Formula; Symmetry; Method; Remark; Result; expt.
Hf4SnC2Sb; P-6m2; r2SCAN meta-GGA; -; density of states at the Fermi level 0.45 per eV per atom; -
monoclinic RbRh(SO4)2; C2/m; r2SCAN meta-GGA; -; "S-site V_zz -2.58 ×10²¹ V/m²; EFG asymmetry parameter η at the S site 0.25; S quadrupolar coupling constant C_Q (absolute value) 4.33 MHz; highest nuclear quadrupole resonance frequency of sulfur 2.19 MHz"; -
rock salt RbH; Fm-3m; r2SCAN meta-GGA; -; r²SCAN bandgap excluding SOC 3.31 eV; optical gap = 4.91 eV (at an unstated temperature, by optical transmission)
tetragonal ScFePd6; P4/mmm; r2SCAN meta-GGA; -; "Sc-site V_zz -0.01 ×10²¹ V/m²; Fe-site V_zz -0.44 ×10²¹ V/m²; EFG asymmetry parameter η at the Fe site 0.00"; -
monoclinic Ba2PdBi2; C2/m; r2SCAN+rVV10; -; "Pd-site V_zz 3.11 ×10²¹ V/m²; EFG asymmetry parameter η at the Pd site 0.05; Pd quadrupolar coupling constant C_Q (absolute value) 49.7 MHz; highest nuclear quadrupole resonance frequency of palladium 14.9 MHz"; -
C10H12ClNO2; P-1; r2SCAN+rVV10; -; splitting of the top two valence bands 0.06 eV; -
CuPd2Te4; C2/m; r2SCAN meta-GGA; -; bulk resistivity times mean free path along the axis where the product is largest 14.5 ×10⁻¹⁶ Ω m²; -
monoclinic CuNb2O6; P2_1/c; r2SCAN meta-GGA; -; "Cu-site V_zz -17.4 ×10²¹ V/m²; EFG asymmetry parameter η at the Cu site 0.24; Cu quadrupolar coupling constant C_Q (absolute value) 92.7 MHz; highest nuclear quadrupole resonance frequency of copper 46.8 MHz"; -
Ba2UZrO6; C2/m; r2SCAN+U shifted to the HSE06 gap; -; "refractive index for 589 nm light polarised at an angle of 59° to the a-axis 2.14; principal refractive index at 589 nm (axis inclined 24° to c) 2.16; b-axis refractive index at 589 nm 2.19"; -
KNiScF6; Imma; r2SCAN+U; -; "electron effective mass along c 2.7 m₀; effective electron mass in the b direction 3.9 m₀; effective electron mass in the a direction 5.7 m₀"; -
NbPd2Cu2; C2/m; r2SCAN meta-GGA; -; average volume per atom 14.1 Å^3/atom; -
monoclinic Co5Pt2; C2/m; r2SCAN meta-GGA; -; "size of the spin moment per cobalt atom with spin-orbit interaction included 2.05 μ_B; size of the spin moment per platinum atom with spin-orbit interaction included 0.37 μ_B; total spin moment (SOC included) 10.35 μB per formula unit"; -
rhombohedral Rb2KAg3P2; R-3m; r2SCAN+rVV10; -; heat of formation -0.36 eV/atom; -
Na3Mn3TaSe8; R-3m; r2SCAN meta-GGA; -; magnetic moment 0.87 Bohr magnetons per atom; -
orthorhombic RbLiHfS3; Cmcm; HSE06 hybrid DFT; -; theoretical band-gap energy 2.51 eV; -
orthorhombic KF3; P2_12_12_1; r2SCAN meta-GGA; -; splitting of the top two valence bands 0.00 eV; -
cubic NiPdZnIn; F-43m; r2SCAN meta-GGA; -; "Ni-3d N(E_F) per eV per Ni atom 0.68; Pd-4d N(E_F) per eV per Pd atom 0.24; Zn-3d N(E_F) per eV per Zn atom 0.009; In-5s N(E_F) per eV per In atom 0.063; In-5p N(E_F) per eV per In atom 0.44"; -
β-Mn3Al9Si; -; r2SCAN meta-GGA; -; "average Bader charge of Mn -2.20 e; average Bader charge of Al 0.89 e; average Bader charge of Si -1.37 e"; -
cubic ordered Cu4Te0.5S2.5; F-43m; r2SCAN meta-GGA; metallic, and in good metals electrons carry most of the heat; "K/G 3.24; v_l 4.77 km/s; transverse sound velocity 2.23 km/s; v_m 2.51 km/s; characteristic Debye temperature Θ 290 K; κ_min 0.77 W/(m K)"; -
tetragonal MoMnPt2; P4/mmm; r2SCAN meta-GGA; -; bulk modulus K 221 GPa; -
half-Heusler VRuSb; -; r2SCAN meta-GGA; -; heat of formation -0.32 eV/atom; -
monoclinic ordered Rb0.5Li1.5Te; C2/m; r2SCAN+rVV10; -; splitting of the top two valence bands 0.10 eV; -
In2Ga2Ge; P4/mbm; r2SCAN meta-GGA; -; "bare intraband plasma frequency ħω_p 6.96 eV; minimum unscreened plasma energy over polarizations 6.30 eV; lowest plasmon frequency 12.58 eV; plasmonic quality factor −ε_1/ε_2 at 633 nm 1.5; solar absorptance of an opaque sample 14 %; visible light transmission (VLT) through a 10 nm film 11 %"; -
RhPd2Al4; Cmmm; r2SCAN meta-GGA; -; "bare plasma frequency ω_pl 5.39 eV; root mean square (RMS) electron velocity on the Fermi surface 7.84 ×10⁵ m/s; λ × ρ_0 13.8 ×10⁻¹⁶ Ω m²; smallest intraband plasma frequency 4.86 eV; largest principal value of ω_p 5.76 eV; resistivity–mean free path product along the best axis 12.3 ×10⁻¹⁶ Ω m²"; -